DFT results

Compound	Symmetry	Case	experiment	Theory	Remark	Result
perovskite rubidium manganese fluoride	-	-	-	DFT-PBEsol	-	maximum spin magnetic moment on a single atom 4.377 μ_B
VMoN2	R-3m	on the lattice of TaMoN2	-	DFT-PBE	doubtful	maximum spin magnetic moment on a single atom 1.290 μ_B
Fe3Ni2	I4/mmm, no. 139	-	Fe0.6Ni0.4 (alloy, Fm-3m): ordered moment = 2.44 μB (polycrystal, for Fe, 298 K, disordered, neutron scattering)	DFT-PBEsol	-	maximum spin magnetic moment on a single atom 2.712 μ_B
CaFe3Mn4O12	R-3	-	-	PBE+U	-	maximum spin magnetic moment on a single atom 4.260 μ_B
olivine lithium iron phosphate	-	-0.5% biaxial strain in the (001) plane	unstrained LiFePO4 (Pnma): ordered moment = 4.09 μB (for Fe)	LAK	-	maximum spin magnetic moment on a single atom 3.675 μ_B
beta-manganese pyrovanadate	-	+2.4% uniaxial strain along [010]	unstrained Mn2V2O7 (alpha, triclinic, P-1): ordered moment = 5.19 μB (single crystal, for Mn, 4 K, single-crystal neutron diffraction refinement)	DFT-PBE	-	maximum spin magnetic moment on a single atom 4.136 μ_B; energy relative to the unstrained structure 1.754 meV/atom; longitudinal stress in uniaxial tension (+) or compression (−) 1.947 GPa
chromium(III) fluoride (CrF3)	R-3c, no. 167	-	ordered moment = 3 μB (for Cr, 4.2 K)	DFT-PBE	-	maximum spin magnetic moment on a single atom 2.838 μ_B
MgCu3O4	P-43m	at 8 GPa	-	DFT-PBE	-	maximum spin magnetic moment on a single atom 0.517 μ_B
Y2Fe3Co5B2	P6/mmm, no. 191	-	-	DFT-PBE	-	maximum spin magnetic moment on a single atom 1.960 μ_B
Ca2NiIn2O6	I4/mmm, no. 139	-	-	DFT-r2SCAN	-	maximum spin magnetic moment on a single atom 1.250 μ_B
RbLaV2O7	P4/mmm, no. 123	-	-	DFT-r2SCAN	-	maximum spin magnetic moment on a single atom 0.000 μ_B
hexagonal gadolinium oxide	-	-	-	DFT-PBEsol	-	maximum spin magnetic moment on a single atom 6.759 μ_B; relative energy vs. the Ia-3 polymorph 25.64 meV/atom
CdMnZnS3	Imm2, no. 44	+0.75% biaxial strain in the (001) plane	-	DFT-PBEsol	-	maximum spin magnetic moment on a single atom 3.899 μ_B; energy relative to the unstrained structure 0.375 meV/atom; average in-plane stress (tensile positive) 0.433 GPa
Li4Cr3AlO8	C2, no. 5	-	-	DFT-r2SCAN	-	maximum spin magnetic moment on a single atom 2.850 μ_B
Cs2NaFeF6	Fm-3m	-	-	DFT (LDA)	-	maximum spin magnetic moment on a single atom 3.890 μ_B
Eu2Zn2P3	C2/m, no. 12	-	-	PBE+U	-	maximum spin magnetic moment on a single atom 6.720 μ_B
CaCr2SiO6	C2	-	-	PBE+U	-	maximum spin magnetic moment on a single atom 2.990 μ_B
FeC2N2S2	C2/m	-	ordered moment = 4.95 μB (for Fe, 10 K, neutron powder diffraction)	DFT-HSE06	-	maximum spin magnetic moment on a single atom 3.590 μ_B
Nb2ZrTiO8	Pmm2	-	-	revTPSS	-	maximum spin magnetic moment on a single atom 0.660 μ_B
CrNbO4	Cmmm	on the lattice of VNbO4	-	DFT-HSE06	-	maximum spin magnetic moment on a single atom 2.465 μ_B
MoCo2Al	P4/mmm	-	-	DFT (LDA)	doubtful	maximum spin magnetic moment on a single atom 0.000 μ_B
potassium strontium vanadate (KSrVO4)	P212121, no. 19	-	-	PBE+U	-	maximum spin magnetic moment on a single atom 0.000 μ_B
ZnNi3O4	R-3m	+1% biaxial strain in the (0001) plane	-	mBJ	-	maximum spin magnetic moment on a single atom 1.729 μ_B
iron phosphorus trisulfide (FePS3)	C2/m, no. 12	-	ordered moment = 4.52 μB (monoclinic layered, single crystal, for Fe, 2 K, single-crystal neutron diffraction)	rev-vdW-DF2	not the ground state	maximum spin magnetic moment on a single atom 3.108 μ_B